Benchmark for Er3CrS6 (Pnnm)

Volume
- calculated, r²SCAN: 19.5 Å³/atom
- lab: 19.48 Å³/atom (293 K, diffraction)